Benchmark for UC5O6N2H2 (C2/c)

Volume
- calculated, r2SCAN+rVV10: 11.92 Å³/atom
- measured: 12.28 Å³/atom (298 K, diffraction)